Formula	Symmetry	Case	Theory	Remark	Result	expt.
CoPd₃	#194	-	DFT-PBEsol	-	D_calc 11.41 g/cm³; average nearest-neighbor distance ⟨dNN⟩ 2.652 Å; a-axis lattice constant 5.386 Å; length of lattice vector c 4.384 Å; average distance between Co and its 12 nearest neighbours 2.682 Å	-
AuCuAgS₂	#59	2/2 SL	AM05	-	D(E) averaged from about 0.4 eV below to about 0.4 eV above EF 0.277 states/eV per atom	-
LaNi2In	Pmma	-	DFT-PBEsol	-	heat of formation -0.43 eV atom⁻¹	-
Cu₂AlGaO₄	#164	1/1 SL	DFT-HSE06	-	heat of formation -1.80 eV atom⁻¹	-
BaSr2TeS2	Cc	-	DFT-HSE06	-	average distance between S and its 6 nearest neighbours 3.152 Å	-
TaMo₃	#123	-	DFT-PBEsol	-	heat of formation -0.12 eV atom⁻¹	-
zircon-type GdVO₄	-	-	optB88-vdW+U+SOC	-	magnetization M 1.16 μ_B/atom	-
LiRuNiGa	F-43m	-	DFT-r2SCAN	-	average volume per atom 12.1 Å³/atom	-
CuAl	#221	-	DFT-PBEsol	-	D(E) averaged from about 0.4 eV below to about 0.4 eV above EF 0.324 states/eV per atom	-
FeCoNi₂	#123	-	HSE12s	-	D(E) averaged from about 0.4 eV below to about 0.4 eV above EF 0.365 states/eV per atom; spin polarization near the Fermi level -46.78 %; largest local spin magnetic moment μ_spin 3.472 μB	-
Sc3Ru2Co	Cmmm	-	DFT-HSE06	-	calculated band-gap energy 0.00 eV	-
HfSnTe₄	#156	1/1 SL	MACE-MPA-0 (machine-learned potential)	doubtful: it relaxed to a cell whose proportions differ from the given one's by over 8%	bulk modulus B 14 GPa	-
Nb2V2CrMoAl2	Pm	1 + 1 superlattice	SevenNet-0 (machine-learned potential)	-	bulk modulus B 179 GPa	-
wurtzite MgO	#186	-	r2SCAN+rVV10	-	average volume per atom 11.7 Å³/atom	MgO (Fm-3m): volume = 9.34 Å³/atom (296 K, diffraction)
SrAgBiS3	P21/m	-	DFT-HSE06	-	D_calc 5.584 g/cm³; average nearest-neighbor distance ⟨dNN⟩ 2.711 Å; a-axis lattice constant 8.396 Å; unit cell dimension b 4.073 Å; length of lattice vector c 8.940 Å; angle β between the conventional lattice vectors a and c 103.1 deg	-
L10 NiFe	-	-	DFT-r2SCAN	-	bulk modulus B 193 GPa	-
TaTiCo₂Pt₂Al₂	#10	2/2 SL	MACE-MPA-0 (machine-learned potential)	-	Voigt–Reuss–Hill shear modulus 66.56 GPa; Young's modulus (Voigt–Reuss–Hill average) 179.9 GPa; ν_VRH 0.351; aggregate compressional wave velocity VP 5.002 km s⁻¹; polycrystalline transverse sound velocity 2.395 km s⁻¹; θD^el 331.6 K	-
Ga₂Te₃	#109	-	WC	-	orientationally averaged effective hole mass (harmonic average) 0.283 m₀	Ga2Te3 (α, cubic, F-43m): hole mass = 0.23 m_e
TiMoCu	P4/nmm	-	EAM (force field)	-	c44 82.55 GPa; ν_VRH 0.294; aggregate compressional wave velocity VP 5.513 km s⁻¹; polycrystalline transverse sound velocity 2.976 km s⁻¹; θD^el 399.5 K	-
wurtzite MgSe	-	-	DFT-PBEsol	-	calculated band-gap energy 2.52 eV	MgSe (zincblende, F-43m): band gap = 4.0 eV
CsKAu2Cl8	C2	1 + 1 superlattice	DFT-r2SCAN	-	heat of formation -1.13 eV atom⁻¹	-
Sr2AgHgBi2	P3m1	1 + 1 superlattice	TASK	-	calculated band-gap energy 0.00 eV	-
BaCo₃Pb₂	#191	-	HISS	doubtful: the cell isn't fully relaxed	magnetization M 1.09 μ_B/atom	-
SrMg₂SnGe	#107	3/3 SL	DFT-PBEsol	-	heat of formation -0.47 eV atom⁻¹	-